Calculated properties

Q: What does r2SCAN meta-GGA give for a Mg-for-Pb substitution (MgPb) in α-PbO<sub>2</sub> (25% Mg doping)?
A: The length of lattice vector a is 4.668 Å, the b lattice parameter is 6.160 Å, the c-axis lattice parameter is 5.519 Å, the average of the 6 shortest interatomic distances from the doping site is 2.088 Å and the relative change in volume per atom is -4.011 %.

Task: estimate the MACE-MPA-0 (machine-learned potential) result for a Co-for-Cr substitution (CoCr) in CrGaAl<sub>2</sub> (space group I4/mmm) (substitution level 1/8).
Answer: ΔE<sub>sub</sub> -0.25 eV

Task: estimate the HISS result for the (100) Co<sub>2</sub>AgCu surface (space group I4/mmm) (t<sub>film</sub> = 5.3 Å) (remark: doubtful).
Answer: near-Fermi-level density of states (DOS, window half-width ≈ 0.2 eV) 0.246 states/eV per atom and spin polarization around the Fermi energy 8.75 %

Task: estimate the HSE12 result for NbPt<sub>7</sub> (space group C2/m).
Answer: near-Fermi-level density of states (DOS, window half-width ≈ 0.4 eV) 0.471 states/eV per atom

Task: estimate the DD-RSH-CAM result for AlSe (space group R-3m).
Answer: theoretical E<sub>gap</sub> 2.28 eV

Q: What does r2SCAN meta-GGA give for a N-for-O substitution (NO) (next to 2 Ir) in Ca<sub>2</sub>Ir<sub>2</sub>O<sub>7</sub> (space group I4<sub>1</sub>/amd) (substitution level 1/28)?
A: The ΔE<sub>sub</sub> is 2.28 eV.

Q: What does r2SCAN+SOC give for a neutral vacancy on the P sublattice (VP) (site 4 of 8) in ordered Ta<sub>0.375</sub>Nb<sub>0.625</sub>P (space group Cm) (calculated in a cell of 32 atoms)?
A: The near-Fermi-level density of states (DOS, window half-width ≈ 0.4 eV) is 0.306 states/eV per atom.

Q: What does r2SCAN+SOC give for the (100) Pd<sub>5</sub>Sn surface (space group C2/m) (t<sub>film</sub> = 4.1 Å)?
A: The work function Φ is 4.57 eV.

Task: estimate the DFT (PBEsol) result for In3PAs2 (space group Pm).
Answer: bulk modulus B<sub>0</sub> 59 GPa

Task: estimate the HSE06 hybrid DFT result for a neutral vacancy on the Br sublattice (VBr) in Tl<sub>2</sub>MnCl<sub>2</sub>Br<sub>4</sub> (space group I4/mmm) (36-atom cell, chemical potentials of the pure elements) (remark: doubtful: it includes the strain energy of another functional's geometry).
Answer: formation energy E<sub>f</sub> -0.25 eV

Q: What does MS1 give for ordered ZnGe<sub>0.5</sub>Si<sub>0.5</sub>As<sub>2</sub> (space group P1) (remark: doubtful: it includes the strain energy of another functional's geometry)?
A: The ΔE<sub>f</sub> is -0.13 eV/atom.

Q: What does HSE06 hybrid DFT give for the (11-20) Sr<sub>2</sub>RhGa surface (space group R3m) (t<sub>film</sub> = 10.7 Å)?
A: The work function Φ is 2.85 eV.

Task: estimate the r2SCAN+D3(BJ) result for Na2TlPO4 (space group I-42m).
Answer: theoretical direct band gap 4.045 eV

Q: What does r2SCAN meta-GGA give for ordered ZnSi<sub>0.75</sub>Ge<sub>0.25</sub>O<sub>3</sub> (space group Cm) (remark: doubtful)?
A: The hole effective mass (harmonic mean over directions) is 4.806 m_e.

Task: estimate the HSE06 hybrid DFT result for a neutral vacancy on the Ag sublattice (VAg) in chalcopyrite AgAlS<sub>2</sub> (calculated in a cell of 40 atoms).
Answer: theoretical largest eigenvalue gap in the neighborhood of the Fermi level 3.252 eV and theoretical HOMO-LUMO gap 0.000 eV
In experiments on AgAlS2 (I-42d), the band gap is 3.19 eV (the energy of the direct band-edge exciton, at 300 K, by thermoreflectance spectroscopy, on a single crystal).

Q: What does HSE06 hybrid DFT give for the (110) Sr<sub>2</sub>AuSb surface (space group Fm-3m) (t<sub>film</sub> = 8.2 Å)?
A: The electron affinity (EA) is 2.94 eV.

Task: estimate the r2SCAN meta-GGA result for a neutral vacancy on the Sc sublattice (VSc) (site 2 of 3) in YSc<sub>6</sub>N<sub>7</sub> (space group Immm) (28-atom cell, chemical potentials of the pure elements).
Answer: formation energy E<sub>f</sub> 10.61 eV

Q: What does DFT (PBEsol) give for a (10-11)-oriented slab of Ba<sub>2</sub>Sr<sub>7</sub> (approximately 10 Å thick, {811} in cubic notation, with yttrium replacing the outermost strontium)?
A: The work function Φ is 2.62 eV.

Q: What does rev-vdW-DF2 give for a neutral vacancy on the Ca sublattice (VCa) in CaMg<sub>2</sub>Rh (space group Cmcm) (32-atom cell, chemical potentials of the pure elements) (remark: doubtful: it includes the strain energy of another functional's geometry)?
A: The formation energy E<sub>f</sub> is 2.57 eV.

Q: What does PBEsol+DMFT give for arsenopyrite-type RhP2 (space group P21/c)?
A: The largest lasting magnetic moment of any d shell in the paramagnetic regime is 0.000 μB and the instantaneous d-shell moment (maximum over sites) is 1.199 μB.

Task: estimate the r2SCAN+rVV10 result for a neutral vacancy on the Ni sublattice (VNi) (site 4 of 5) in Mn<sub>2</sub>FePdNi<sub>8</sub> (space group Amm2) (calculated in a cell of 24 atoms).
Answer: near-Fermi-level density of states (DOS, window half-width ≈ 0.4 eV) 0.619 states/eV per atom, spin polarization around the Fermi energy -45.90 %, M<sub>tot</sub> per cell 31.85 μB and largest atomic spin magnetic moment 3.763 μB

Task: estimate the r2SCAN+D3(BJ) result for Al<sub>3</sub>PAsSb (space group C222<sub>1</sub>) (remark: doubtful: it includes the strain energy of another functional's geometry).
Answer: ΔE<sub>f</sub> -0.48 eV/atom

Task: estimate the TM result for YNi<sub>3</sub>Al<sub>2</sub> (space group Cmmm).
Answer: near-Fermi-level density of states (DOS, window half-width ≈ 0.4 eV) 0.723 states/eV per atom

Task: estimate the HSE12s result for PbHfO<sub>3</sub> (space group R-3).
Answer: theoretical direct band gap 4.817 eV
In the lab, PbHfO3 (perovskite, Pbam) shows a band gap of 3.4 eV (optical measurement).

Q: What does r2SCAN meta-GGA give for the (100) Fe<sub>3</sub>Pt<sub>4</sub>Ni<sub>2</sub> surface (space group C2/m) (t<sub>film</sub> = 15.7 Å)?
A: The magnetization M is 1.43 Bohr magnetons per atom.

Q: What does r2SCAN meta-GGA give for In substituting for Hf (8-fold site) in Hf5Ge3 (space group P63/mcm) (1 in 20)?
A: The length of lattice vector a is 7.965 Å, the c-axis lattice parameter is 5.551 Å, the average of the 8 shortest interatomic distances from the doping site is 2.867 Å and the relative change in volume per atom is 0.521 %.

Task: estimate the TASK result for ordered Al<sub>0.5</sub>In<sub>0.5</sub>GaO<sub>3</sub> (space group P3<sub>1</sub>).
Answer: median optical transition energy E<sub>med</sub> 12.51 eV

Task: estimate the DFT (PBEsol) result for HfNiGe<sub>2</sub> (space group Pmn2<sub>1</sub>).
Answer: near-Fermi-level density of states (DOS, window half-width ≈ 0.2 eV) 0.386 states/eV per atom

Task: estimate the DFT (PBEsol) result for a (001)-oriented slab of Ca<sub>2</sub>PtAs<sub>2</sub> (approximately 10 Å thick, indexed in the ordered unit cell, with P on the outermost As sites).
Answer: near-Fermi-level density of states (DOS, window half-width ≈ 0.2 eV) 0.583 states/eV per atom

Q: What does DFT (PBEsol) give for a (11-20)-oriented slab of LiCrSe<sub>2</sub> (approximately 7 Å thick, {110} in cubic notation, with sodium replacing the outermost lithium)?
A: The magnetization M is 0.75 Bohr magnetons per atom.

Q: What does DFT (PBEsol) give for a neutral V vacancy (site 4 of 4) in V15Ru (space group Pm-3m) (32-atom cell)?
A: The near-Fermi-level density of states (DOS, window half-width ≈ 0.4 eV) is 1.378 states/eV per atom.

Task: estimate the DFT (PBEsol) result for a S-for-O substitution (SO) in 3R-CuGaO<sub>2</sub> (3.12% S doping).
Answer: theoretical largest eigenvalue gap in the neighborhood of the Fermi level 0.932 eV and theoretical HOMO-LUMO gap 0.932 eV
In experiments on undoped CuGaO2 (R-3m), the band gap is 2.55 eV (powder, optical absorption).